GGA-PBEsol predicts that ordered In$_{0.5}$Al$_{0.5}$P in P$\bar{4}$m2 (under uniaxial strain of +0.8% in the [110] direction) has a shear modulus (Hill average) of 38.01 GPa, a Young's modulus (Hill average) of 97.64 GPa, an energy relative to the unstrained cell of 0.317 meV/atom, a uniaxial stress, positive in tension of 0.569 GPa and a Poisson's ratio (Hill average) of 0.284.

GGA-PBEsol gives cubic AlSb (under uniaxial strain of -1.5% in the [110] direction) a shear modulus (Hill average) of 29.20 GPa, a Young's modulus (Hill average) of 74.59 GPa, an energy relative to the unstrained cell of 1.696 meV/atom, a uniaxial stress, positive in tension of -1.200 GPa and a Poisson's ratio (Hill average) of 0.277. In the lab, unstrained AlSb (F-43m) shows a shear modulus of 32.5 GPa (isotropic average), a Young's modulus of 83 GPa (polycrystal, 298 K) and a Poisson's ratio of 0.268 (isotropic average of measured elastic constants).

PET-OMAD-S (machine-learned potential) gives PdAsS in P213 a shear modulus (Hill average) of 41.79 GPa, a Young's modulus (Hill average) of 111.2 GPa, an elastic constant C11 of 175.7 GPa, an elastic constant C12 of 76.88 GPa, an elastic constant C44 of 37.35 GPa and a Poisson's ratio (Hill average) of 0.331.

GGA-PBEsol predicts that defect chalcopyrite CdAl2Se4 in I-4 has a shear modulus (Hill average) of 20.12 GPa, a Young's modulus (Hill average) of 51.01 GPa, an elastic constant C11 of 53.65 GPa, an elastic constant C12 of 23.56 GPa and an elastic constant C13 of 30.91 GPa.

PET-OMAD-S (machine-learned potential) predicts that RbBiS$_{2}$ in R$\bar{3}$m has a shear modulus (Hill average) of 23.27 GPa, a Young's modulus (Hill average) of 58.36 GPa, an elastic constant C11 of 73.42 GPa, an elastic constant C12 of 19.16 GPa, an elastic constant C13 of 25.68 GPa and an elastic constant C33 of 67.90 GPa.

PET-OMAD-S (machine-learned potential) predicts that Nb$_{3}$VFe$_{4}$Sb$_{4}$ in P$\bar{4}$3m has a shear modulus (Hill average) of 65.38 GPa, a Young's modulus (Hill average) of 174.6 GPa, a highest zone-centre vibration of the computed cell of 313.4 cm⁻¹, an energy of mixing from NbFeSb and VFeSb in the F-43m structure of 7.106 meV/atom, a Poisson's ratio (Hill average) of 0.335 and a longitudinal speed of sound in a polycrystal of 5.535 km/s.

PET-OMAD-S (machine-learned potential) predicts that NbRuNiSi$_{2}$ in I$\bar{4}$m2 has a shear modulus (Hill average) of 70.46 GPa, a Young's modulus (Hill average) of 189.5 GPa, an elastic constant C11 of 265.7 GPa, an elastic constant C12 of 192.8 GPa, an elastic constant C13 of 141.8 GPa and an elastic constant C33 of 349.3 GPa.

PET-OMAD-S (machine-learned potential) gives ordered Cd$_{0.5}$Zn$_{0.5}$Se in P3m1 a shear modulus (Hill average) of 19.68 GPa, a Young's modulus (Hill average) of 52.79 GPa, an elastic constant C11 of 79.94 GPa, an elastic constant C12 of 43.52 GPa, an elastic constant C13 of 37.82 GPa and an elastic constant C33 of 100.9 GPa.

PET-OMAD-S (machine-learned potential) predicts that MgGeN2 in R3m has a shear modulus (Hill average) of 65.26 GPa, a Young's modulus (Hill average) of 169.0 GPa, an elastic constant C11 of 249.1 GPa, an elastic constant C12 of 98.43 GPa, an elastic constant C13 of 61.10 GPa and an elastic constant C33 of 294.5 GPa.

PET-OMAD-S (machine-learned potential) gives ScAl2N3 in I-4m2 a shear modulus (Hill average) of 71.08 GPa, a Young's modulus (Hill average) of 187.8 GPa, an elastic constant C11 of 318.0 GPa, an elastic constant C12 of 66.87 GPa, an elastic constant C13 of 144.2 GPa and an elastic constant C33 of 229.9 GPa.

PET-OMAD-S (machine-learned potential) gives ε-ZrH$_{2}$ in I4/mmm (at a pressure of 5 GPa) a shear modulus (Hill average) of 30.66 GPa, a Young's modulus (Hill average) of 86.40 GPa, an elastic constant C11 of 222.9 GPa, an elastic constant C12 of 130.6 GPa, an elastic constant C13 of 139.2 GPa and an elastic constant C33 of 171.3 GPa.

GGA-PBEsol predicts that BeTe in F$\bar{4}$3m ((001)-plane biaxial strain: -1.6%) has a shear modulus (Hill average) of 42.22 GPa, a Young's modulus (Hill average) of 104.4 GPa, an energy relative to the unstrained cell of 4.302 meV/atom, a mean in-plane stress, positive in tension of -1.860 GPa and a Poisson's ratio (Hill average) of 0.236.

PET-OMAD-S (machine-learned potential) gives MgCdTe2 in Cm a shear modulus (Hill average) of 11.90 GPa, a Young's modulus (Hill average) of 32.28 GPa, a highest zone-centre vibration of the computed cell of 258.0 cm⁻¹, an energy of mixing from CdTe and MgTe in the P63mc structure of 4.005 meV/atom, a Poisson's ratio (Hill average) of 0.356 and a longitudinal speed of sound in a polycrystal of 3.326 km/s.

PET-OMAD-S (machine-learned potential) gives zinc-blende ZnS in F$\bar{4}$3m a shear modulus (Hill average) of 33.25 GPa, a Young's modulus (Hill average) of 87.01 GPa, an elastic constant C11 of 102.4 GPa, an elastic constant C12 of 62.40 GPa, an elastic constant C44 of 46.74 GPa and a Poisson's ratio (Hill average) of 0.308. In experiments on ZnS (F-43m), the shear modulus is 33 GPa (cubic, polycrystal, 293 K, isotropic average from single-crystal data), the Young's modulus is 75 GPa (zincblende), the C11 is 98.1 GPa (zinc blende), the C12 is 65.3 GPa (cubic, 293 K), the C44 is 45.58 GPa (zincblende) and the Poisson's ratio is 0.31 (cubic, polycrystal, 293 K).

PET-OMAD-S (machine-learned potential) gives CoIr$_{2}$Al$_{3}$ in P$\bar{3}$m1 a shear modulus (Hill average) of 99.93 GPa, a Young's modulus (Hill average) of 259.0 GPa, a highest zone-centre vibration of the computed cell of 357.0 cm⁻¹, an energy of mixing from CoAl and IrAl in the Pm-3m structure of 8.547 meV/atom, a Poisson's ratio (Hill average) of 0.296 and a longitudinal speed of sound in a polycrystal of 5.508 km/s.

MACE-MPA-0 (machine-learned potential) gives RbN$_{2}$ in I4/mmm a shear modulus (Hill average) of 7.19 GPa, a Young's modulus (Hill average) of 19.13 GPa, an elastic constant C11 of 28.89 GPa, an elastic constant C12 of 15.07 GPa, an elastic constant C13 of 3.41 GPa and an elastic constant C33 of 72.91 GPa.

GGA-PBEsol predicts that Sr$_{2}$HgN$_{2}$ in I4/mmm has a shear modulus (Hill average) of 38.69 GPa, a Young's modulus (Hill average) of 97.89 GPa, an elastic constant C11 of 118.2 GPa, an elastic constant C12 of 32.62 GPa and an elastic constant C13 of 36.31 GPa.

GGA-PBEsol predicts that Sc4C3 in R-3m has a shear modulus (Hill average) of 41.42 GPa, a Young's modulus (Hill average) of 111.7 GPa, an elastic constant C11 of 174.4 GPa, an elastic constant C12 of 106.1 GPa and an elastic constant C13 of 89.65 GPa.

PET-OMat-S (machine-learned potential) gives GaAlAs2 in P-4m2 (on the lattice of GaAlP2) a shear modulus (Hill average) of 38.14 GPa, a Young's modulus (Hill average) of 102.3 GPa, an elastic constant C11 of 167.3 GPa, an elastic constant C12 of 63.52 GPa, an elastic constant C13 of 91.23 GPa and an elastic constant C33 of 139.3 GPa.

GGA-PBEsol gives ordered BaTe$_{0.5}$Se$_{0.5}$ in P4/mmm a shear modulus (Hill average) of 19.98 GPa, a Young's modulus (Hill average) of 50.48 GPa, a highest zone-centre vibration of the computed cell of 123.6 cm⁻¹, an energy of mixing from BaSe and BaTe in the Fm-3m structure of 35.43 meV/atom, a Poisson's ratio (Hill average) of 0.263 and a longitudinal speed of sound in a polycrystal of 3.469 km/s.

GGA-PBEsol gives alpha-GeTe in R3m (under uniaxial strain of -3% in the [1$\bar{1}$00] direction) a shear modulus (Hill average) of 32.67 GPa, a Young's modulus (Hill average) of 78.72 GPa, an energy relative to the unstrained cell of 5.896 meV/atom, a uniaxial stress, positive in tension of -2.343 GPa, a Poisson's ratio (Hill average) of 0.205 and a longitudinal speed of sound in a polycrystal of 3.704 km/s. As measured, unstrained GeTe (R3m) has a shear modulus of 20 GPa (resonant ultrasound spectroscopy at room temperature), a Young's modulus of 50.9 GPa (resonant ultrasound spectroscopy at room temperature), a Poisson's ratio of 0.27 (resonant ultrasound spectroscopy at room temperature) and a longitudinal speed of sound of 3.3 km/s (polycrystal, resonant ultrasound spectroscopy).

PET-OMAD-S (machine-learned potential) gives RuB$_{2}$ in Fddd a shear modulus (Hill average) of 179.6 GPa, a Young's modulus (Hill average) of 447.3 GPa, a Poisson's ratio (Hill average) of 0.246, a longitudinal speed of sound in a polycrystal of 8.284 km/s, a transverse speed of sound in a polycrystal of 4.811 km/s and an elastic Debye temperature of 771.2 K. As measured, RuB2 (Pmmn) has a Young's modulus of 366 GPa (polycrystal, nanoindentation). As measured, RuB2 (orthorhombic layered, puckered boron honeycomb, Pmmn) has a Debye temperature of 720 K (calorimetric, low-temperature heat capacity).

PET-OMAD-S (machine-learned potential) gives alpha-MoB$_{2}$ in P6/mmm (at a pressure of 10 GPa) a shear modulus (Hill average) of 180.3 GPa, a Young's modulus (Hill average) of 447.9 GPa, an elastic constant C11 of 599.3 GPa, an elastic constant C12 of 104.9 GPa, an elastic constant C13 of 215.6 GPa and an elastic constant C33 of 361.1 GPa. In the lab, MoB2 (phase not stated) at ambient pressure shows a Young's modulus of 569 GPa.

PET-MAD-S 1.6 (machine-learned potential) gives NaCuSi in P6$_{3}$/mmc a shear modulus (Hill average) of 16.79 GPa, a Young's modulus (Hill average) of 44.74 GPa, an elastic constant C11 of 108.7 GPa, an elastic constant C12 of 84.68 GPa, an elastic constant C13 of 16.55 GPa and an elastic constant C33 of 39.44 GPa.